Computed values

| crystal | symmetry | system | method | remark | result | experiment |
|---|---|---|---|---|---|---|
| rhombohedral Bi1 Mg2 O6 Sb1 | R3̄ | - | SevenNet-0 (machine-learned potential) | - | elastic constant C44 49.47 GPa; ν_VRH 0.284; longitudinal sound speed in the polycrystalline material 5.816 km/s; isotropic aggregate VS 3.195 km/s; elastic-constant Debye temperature TD 445.2 K | - |
| wurtzite GaAs | P6₃mc | +4.5% shear strain between [0001] and [11-20] | r2SCAN | without LO-TO splitting | highest optical phonon frequency at Γ 267 cm⁻¹ | GaAs (P63mc): highest zone-centre phonon = 267 cm⁻¹ (nanostructure, Raman scattering at room temperature) |
| rhombohedral Sb | R-3m | - | HSE06 | - | calculated band-gap energy 0.00 eV | Sb (amorphous): band gap = 0.1 eV |
| rhombohedral Ag1 Al1 Se2 | R3̄m | on the lattice of AgAlS2 | HISS | - | calculated smallest valence-to-conduction band gap at the same k-point 2.985 eV | unstrained Ag1 Al1 Se2 (I-42d): band gap = 2.55 eV |
| monoclinic H2 Na2 S1 | C2/c | - | r2SCAN | - | me* 0.44 m_0 | - |
| LaYGaGe | C2 | - | r2SCAN | - | a 4.453 angstrom; b lattice parameter 11.21 angstrom; length of lattice vector c 4.083 angstrom; calculated density 6.035 g/cm3; mean nearest-neighbor separation 2.870 angstrom; average distance between Ga and its 2 nearest neighbours 2.634 angstrom | - |
| tetragonal Au1 Rh1 | P4/mmm | - | PBEsol | - | mean atomic volume 15.2 Å3/atom | - |
| MoCu2 | R-3m | - | HSE06 | - | density of states N(E) averaged over approximately EF ± 0.2 eV 0.487 states/eV per atom; mean magnitude of the group velocity on the Fermi surface 7.686 10⁵ m/s | - |
| tetragonal Al1 Ba1 Cu1 Si2 | I4̄m2 | +0.8% uniaxial strain along [001] | PBEsol | - | calculated band-gap energy 0.00 eV | - |
| tetragonal Ag1 O4 P1 Zn1 | I4̄ | -0.8% biaxial strain in the (001) plane | r2SCAN | - | lattice strain Δd/d0 of the (001) planes 1.313 % | - |
| rhombohedral Ba1 Cd1 O8 S2 | R3̄ | on the lattice of BaMgS2O8 | r2SCAN | - | lowest ω_opt(Γ) (< 0 if imaginary) 97.76 cm⁻¹; relative permittivity εr (electronic contribution, averaged over directions) 2.884; n∞ (orientational average) 1.698; birefringence n∥ − n⊥ relative to the optic axis -0.019 | - |
| orthorhombic Pb1 Se4 Sr3 | Pmmm | - | r²SCAN0 | - | calculated smallest valence-to-conduction band gap at the same k-point 3.709 eV | - |
| NiSi2 | Fm-3m | +2.4% biaxial strain in the (111) plane | MACE-MPA-0 (machine-learned potential) | - | lowest ω_opt(Γ) (< 0 if imaginary) 238.7 cm⁻¹ | - |
| cubic Ca3 Cd1 F8 | Pm3̄m | - | PBEsol | - | ω_max(Γ) of the simulation cell 394.1 cm⁻¹; energy relative to the composition-weighted average of CaF₂ and CdF₂ in their Fm3̄m forms 1.918 meV atom⁻¹ | - |
| AuSn2 | R-3m | +2.25% shear strain between [11-20] and [0001] | r2SCAN | - | lowest ω_opt(Γ) (< 0 if imaginary) 87.40 cm⁻¹ | - |
| BaMg2Ge2 | I4/mmm | - | PBEsol | - | mean atomic volume 24.2 Å3/atom | volume = 24.71 Å³/atom (diffraction) |
| orthorhombic Mo4 Ta1 Ti1 | Cmmm | - | HSE06 | - | calculated band-gap energy 0.00 eV | - |
| Au2Cu2InSn | I4mm | - | HISS | - | lowest ω_opt(Γ) (< 0 if imaginary) 57.48 cm⁻¹ | - |
| monoclinic Br1 S2 Sb2 Sc1 Se2 | C2/m | +1% uniaxial strain along [010] | SevenNet-0+D3(BJ) (machine-learned potential) | - | ΔE vs. the undeformed cell 0.386 meV atom⁻¹; tension-positive uniaxial stress 0.522 GPa | - |
| AlB2-type TiB₂ | P6/mmm | - | r2SCAN | - | density of states N(E) averaged over approximately EF ± 0.4 eV 0.135 states/eV per atom; orientationally averaged unscreened plasma frequency 3.710 eV; basal-plane Drude plasma energy ħω_p 3.802 eV; orientationally averaged ρλ figure of merit 22.76 10⁻¹⁶ Ω m²; ρλ perpendicular to the c-axis 20.92 10⁻¹⁶ Ω m²; ρ × λ parallel to the c axis 27.62 10⁻¹⁶ Ω m² | - |
| Mg2CoSn | P63/mmc | -2% uniaxial strain along [11-20] | BLYP | - | density of states N(E) averaged over approximately EF ± 0.2 eV 0.535 states/eV per atom | - |
| monoclinic Au1 C6 Cu2 Na3 | C2/m | - | SOGGA11 | - | bulk elastic modulus 33 GPa | - |
| zinc-blende GaSb | - | at 3 GPa | PBEsol | - | a 6.008 angstrom; calculated density 5.864 g/cm3; mean nearest-neighbor separation 2.602 angstrom; shortest Sb–neighbor distance in the first coordination shell 2.602 angstrom; maximum first-shell Sb–neighbour separation r_max 2.602 angstrom; relative volume change -5.001 % | GaSb (F-43m) at ambient pressure: a = 6.095 Å (298 K), density = 5.62 g/cm³ (298 K) |
| orthorhombic Si7 Sn1 | Pmm2 | at 1.5 GPa | HSE06 | - | calculated smallest valence-to-conduction band gap at the same k-point 0.922 eV | - |
| cubic Cr2 Ta1 W1 | Fm3̄m | - | PBEsol | - | formation energy per atom -0.03 eV/atom | - |
| orthorhombic C1 Ge4 Si1 Sn2 | Fmm2 | +0.8% uniaxial strain along [001] | SevenNet-0 (machine-learned potential) | doubtful: it relaxed to a cell whose proportions differ from the given one's by over 8% | lowest ω_opt(Γ) (< 0 if imaginary) 59.07 cm⁻¹ | - |
| monoclinic Al4 S3 Te1 | Cm | - | r²SCAN+D3(BJ)-ATM | - | mean atomic volume 24.7 Å3/atom | - |
| beta-TeO₃ | - | at 8 GPa | HSEsol | - | calculated band-gap energy 3.24 eV | TeO3 (VF3-type rhombohedral (phase I, beta-TeO3), R-3c) at ambient pressure: band gap = 3.25 eV (powder) |
| orthorhombic Mo1 W3 | Immm | -1% biaxial strain in the (010) plane | EAM (force field) | without LO-TO splitting | highest optical phonon frequency at Γ 268 cm⁻¹ | - |
| omega-phase Ti | - | - | LDA | doubtful: the average over energy may be far from the value at the Fermi level itself, and can even change the other way | density of states N(E) averaged over approximately EF ± 0.2 eV 0.993 states/eV per atom | - |
| cubic Au1 Cu1 La2 | Fm3̄m | - | r2SCAN | - | density of states N(E) averaged over approximately EF ± 0.2 eV 0.807 states/eV per atom; mean magnitude of the group velocity on the Fermi surface 4.424 10⁵ m/s | - |
| monoclinic Br6 Rh1 Sc1 | C2 | - | HSE06+D3 | - | calculated smallest valence-to-conduction band gap at the same k-point 3.125 eV | - |